CdAgCl3 (P-31m, trigonal), with the lattice vectors of MgAgCl3
functional: r2SCAN
computed minimum direct band gap: 2.944 eV

InGa2Al3Sb6 (P3m1, trigonal), pressurized to 3 GPa
functional: r2SCAN
computed minimum direct band gap: 0.575 eV

Cd3SSeTe (Imm2, orthorhombic)
functional: PBEsol+U
computed minimum direct band gap: 0.368 eV

Hg4ZnS5 (I-4m2, tetragonal), +1% strain applied along the [100] axis
functional: HSE06
computed minimum direct band gap: 0.748 eV
energy relative to the unstrained structure: 0.431 meV atom⁻¹
σ_uniaxial (tensile > 0): 0.563 GPa

Hf2PtSe3Te3 (Cm, monoclinic), -2% strain applied along the [010] axis
functional: LDA
remark: doubtful: the gap is so narrow that the bands may be crossed or inverted
computed minimum direct band gap: 0.188 eV

gallium(II) selenide (GaSe) (Pnnm, orthorhombic)
functional: GW (G0W0@r2SCAN)
computed minimum direct band gap: 2.547 eV
observed: GaSe (phase not stated): smallest direct gap = 2.13 eV (single crystal, 10 K, direct, at zone centre, n=1 exciton energy plus binding energy, excitonic reflection spectrum)

K2TeBr4I2 (I4/m, tetragonal), ε_biax = +1.5% in the (001) plane
functional: mTASK
computed minimum direct band gap: 2.910 eV

caesium lead iodide (CsPbI3) (Cmcm, orthorhombic)
functional: PBEsol
computed minimum direct band gap: 2.284 eV

ZnSiN2 (P3m1), at 6 GPa
functional: r2SCAN0
computed minimum direct band gap: 3.241 eV

InGaS3 (P6_3/mmc, hexagonal)
functional: HSE06
computed minimum direct band gap: 0.873 eV
observed: InGaS3 (P61): band gap = 2.73 eV (imaging spectroscopic ellipsometry)

In3GaN4 (P-43m, cubic)
functional: HSE06
computed minimum direct band gap: 0.968 eV

Ba4Ge2SeS7 (P1, triclinic), with the lattice vectors of Ba4Si2SeS7
functional: HSE06
computed minimum direct band gap: 3.202 eV

LuAuOS (Cmme, orthorhombic)
functional: HSE06
computed minimum direct band gap: 0.950 eV

Ga3AlPAs3 (R3m, rhombohedral), pressurized to 6 GPa
functional: v2-sregTM
computed minimum direct band gap: 1.588 eV

Na2MgZrS4 (P2/m), on the lattice of Na2MgZrSe4
functional: DSH
computed minimum direct band gap: 2.972 eV

K4SeTe (P4/mmm, tetragonal)
functional: HSE06
computed minimum direct band gap: 2.864 eV

Cs2SCl4IBr (I4mm)
functional: DD-r2SCANH
computed minimum direct band gap: 3.570 eV

hafnium(IV) chloride (HfCl4) (I-42m, tetragonal), with the lattice vectors of TiCl4
functional: PBEsol0
computed minimum direct band gap: 7.156 eV

aluminium antimonate (AlSbO4) (P2/c, monoclinic)
functional: HSE06
computed minimum direct band gap: 4.321 eV

ScBiSb2Te6 (R3m)
functional: rVV10
computed minimum direct band gap: 0.382 eV

Ga6AlSb7 (I-4m2, tetragonal)
functional: LDA
remark: doubtful: the gap is so narrow that the bands may be crossed or inverted
computed minimum direct band gap: 0.033 eV

K2Ba2BiSb (P-4m2, tetragonal), biaxially strained by -2.25% in the (100) plane, cell otherwise fixed
functional: DSH
computed minimum direct band gap: 1.958 eV

zinc-blende cadmium(II) sulfide (F-43m, cubic), ε_biax = +1% in the (111) plane
functional: HSE06
computed minimum direct band gap: 1.984 eV
observed: unstrained CdS (cubic, F-43m): band gap = 2.41 eV

B2Cl3I3 (P-6, hexagonal), pressurized to 1.5 GPa
functional: r2SCAN+D3(BJ)
computed minimum direct band gap: 2.904 eV

GaAl2BN4 (I-4, tetragonal), pressurized to 4 GPa
functional: MS1
computed minimum direct band gap: 3.637 eV

KLa2NbO6 (C2/m), +1% biaxial strain in the (001) plane
functional: HSE06
computed minimum direct band gap: 5.327 eV
energy relative to the unstrained structure: 1.890 meV atom⁻¹
average in-plane stress (tensile positive): 1.890 GPa

Ba2CaS3 (Immm, orthorhombic)
functional: v2-sregTM
computed minimum direct band gap: 2.378 eV

strontium hexafluorozirconate (SrZrF6) (Cmme, orthorhombic), with the lattice vectors of BaZrF6
functional: HSE06
computed minimum direct band gap: 8.501 eV

dipotassium sulfide (K2S) (Pnma, orthorhombic)
functional: HSE06
computed minimum direct band gap: 3.344 eV

wurtzite cadmium(II) selenide (P6_3mc, hexagonal)
functional: HSEsol
computed minimum direct band gap: 1.487 eV
observed: band gap = 1.74 eV (α, 298 K)

InAlB2P4 (Pmm2, orthorhombic), pressurized to 10 GPa
functional: AK13
computed minimum direct band gap: 1.009 eV

Cs5CuO2Te (P4/mmm, tetragonal), pressurized to 1.5 GPa
functional: r2SCAN+D3(BJ)-ATM
computed minimum direct band gap: 1.007 eV